the +2%-strained Os/Ru(0001) surface at 10000 Pa and 275 °C was studied in our DFT code (PBE) (remark: counted from water less hydrogen), where its energy of O* equals -0.27 eV.

Within r2SCAN, HZO (HfZrO4) (P21) is found to have a magnetic moment per atom of 0.00 μ_B/atom.

a PtAg2(0001) slab (P-3m1) was studied in RPBE, where its sulfur adsorption energy calculated with the RPBE functional equals -0.04 eV.

an AcCo(010) slab (Cmcm) (spin-unpolarized) was studied in PBE, where its vacuum work function equals 2.29 eV.

Within r2SCAN+rVV10, NaCaAs (Pnma) is found to have a formation energy per atom of -1.04 eV per atom.

Within r2SCAN+rVV10, AgTaO3 (R-3c) is found to have a magnetic moment per atom of 0.00 μ_B/atom.

CsNdTe4 (P4/nbm) was studied in r2SCAN+rVV10, where its formation energy per atom equals -1.17 eV per atom.

Within our DFT code (PBEsol), HfO2: monoclinic HfO2 with 1 N, 1 Si and 1 H added, and 1 O removed, in charge state +2, structure f1382e is found to have an E − E_initial of -0.67 eV.

Within PBEsol, the Zn primary knock-on atom in GaAs is found to have a relaxation volume of the defect pair of -5.61 Å3.

Within HSE06, γ-copper iodide (F-43m) is found to have a theoretical smallest valence-to-conduction band separation at the same k-point of 2.67 eV. Measurements on CuI (F-43m) find a band gap of 3.12 eV (zincblende, direct, T up to about 10 K).

Within our DFT code (PBEsol), Si: the Si(001) surface with 1 As, 2 B and 1 H added, structure fe3bf6 is found to have an E − E_initial of 0.19 eV.

GaAlS3 (R-3m) was studied in HSE06+D3, where its theoretical energy gap equals 2.68 eV.

Within r2SCAN, Tl2Sr3Pb2F12 (C2/m) is found to have a magnetic moment per atom of 0.00 μ_B/atom.

boron-doped diamond (C) with [B] = 10^18.4 cm⁻³ grown at 1700 °C was studied in VASP (PBEsol) (remark: an upper limit), where its log₁₀(compensating charge density/cm⁻³) equals 12.

Within rev-vdW-DF2, BaCaH4 (Pmc21) is found to have an atomic volume of 14.7 Å3/atom.

strontium metaborate (SrB2O4) (Pbcn) was studied in r2SCAN, where its formation energy per atom equals -2.92 eV per atom.

Within r2SCAN, Fe3CdAlB3 (Pmmn) (remark: the magnetic order is undecided) is found to have a max. atomic moment of 2.03 μ_B, a saturation magnetisation μ_0M_s of 0.66 T, an abs(P(EF)) of 1 % and a ferromagnetic stabilization energy relative to the lowest competing magnetic order of 1 meV per magnetic atom.

KCuSc2S4 (R3m) (element: Cu, temperature: 600, vacancies: 0) was studied in PET-MAD corrected by r2SCAN, by classical dynamics (remark: an upper limit), where its log₁₀ D*_Cu (600 K, perfect crystal, value or upper limit) equals -6.14 log₁₀ of cm²/s and its log₁₀ σ_Cu (ionic, 600 K, perfect crystal, MD with DFT-corrected potential, value or upper limit) equals -1.74 S/cm.

hydrogen in molybdenum with 220 ppm of rhodium at 100°C was studied in our DFT code (LDA), where its E_mig equals 0.117 eV, its binding energy at the trapping site equals 0.271 eV, its log10 of the apparent diffusion coefficient in m²/s equals -9.141 and its log10 KS,eff (KS,eff in mol m⁻³ Pa^−½) equals -4.93.

Cs2Zn3O4 (C2/c) was studied in HSE06, where its theoretical energy gap equals 3.46 eV.

Within r2SCAN, NdNiRuAs2 (P4/nmm) is found to have an atomic volume of 17.1 Å3/atom.

Within our DFT code (r2SCAN), a solid solution of 30 mol% WS2 in MoS2, Nb-doped at a level of 10^20.7 cm⁻³, grown under hydrogen (10^−4 bar, 1100 °C, anion share 0.75) and thermally annealed at 675 °C (remark: hydrogen from H2 or its compound with the anion, whichever gives it the lower chemical potential; in holes, at the solubility limit) is found to have a base-10 logarithm of the doping limit per cm³ of 20.84.

CuGaS2, doped with 10^19.3 cm⁻³ Be, grown at 925 °C with anion share 1 and copper share 1 was studied in HSE (33% exact exchange), where its EA − EV equals 0.0851 eV.

Sr2Pt2In (Immm) was studied in PBE, where its atomic volume equals 25.8 Å3/atom. In the lab, Sr2Pt2In (C2/c) shows a volume of 24.86 Å³/atom (diffraction).

titanium dioxide (TiO2) (Pmmn) was studied in HSE06+D3, where its theoretical smallest valence-to-conduction band separation at the same k-point equals 4.77 eV, its mass per unit volume equals 4.14 g/cm3 and its formation energy with respect to competing phases equals 73 meV atom⁻¹. In experiments on TiO2 (anatase, I41/amd), the smallest direct gap is 3.5 eV. In experiments on TiO2 (rutile, P42/mnm), the density is 4.25 g/cm³ (from X-ray cell).

YMgI5 (P2/m) was studied in r2SCAN+rVV10, where its formation energy per atom equals -1.35 eV per atom.

Within r2SCAN, a V6Au6Al2C3(0001) slab (P-3m1) is found to have a vacuum work function of 5.11 eV.

GaP, doped with 10^17.7 cm⁻³ C, grown at 1000 °C with anion share 0 was studied in VASP (PBEsol with hybrid band edges), where its log10 of the free hole concentration p in cm⁻³ equals 17.64, its log₁₀(compensating charge density/cm⁻³) equals 13.77, its log10 of the solid solubility limit in atoms/cm³ equals 16.47 and its supersaturation Δμ equals 0.538 eV.

a Mg3Au(10-10) slab (P63/mmc) was studied in r2SCAN, where its vacuum work function equals 3.28 eV.

Within r2SCAN, Ruddlesden-Popper cesium tetrachlorocadmate is found to have a mass per unit volume of 3.63 g/cm3, a formation energy with respect to competing phases of -6 meV atom⁻¹ and an E_coh of 3.04 eV per atom.

the Σ5(310) grain boundary in copper with segregated calcium was studied in our DFT code (PBE), where its interfacial work of separation equals 2.14 J m⁻², its mean solute segregation energy equals -1.87 eV per solute, its segregation energy of the least favorably bound solute equals -1.87 eV and its GB expansion δz equals 1.40 Å.

Within HSE06, V2Mo2O11 (P-1) is found to have a theoretical energy gap of 2.65 eV.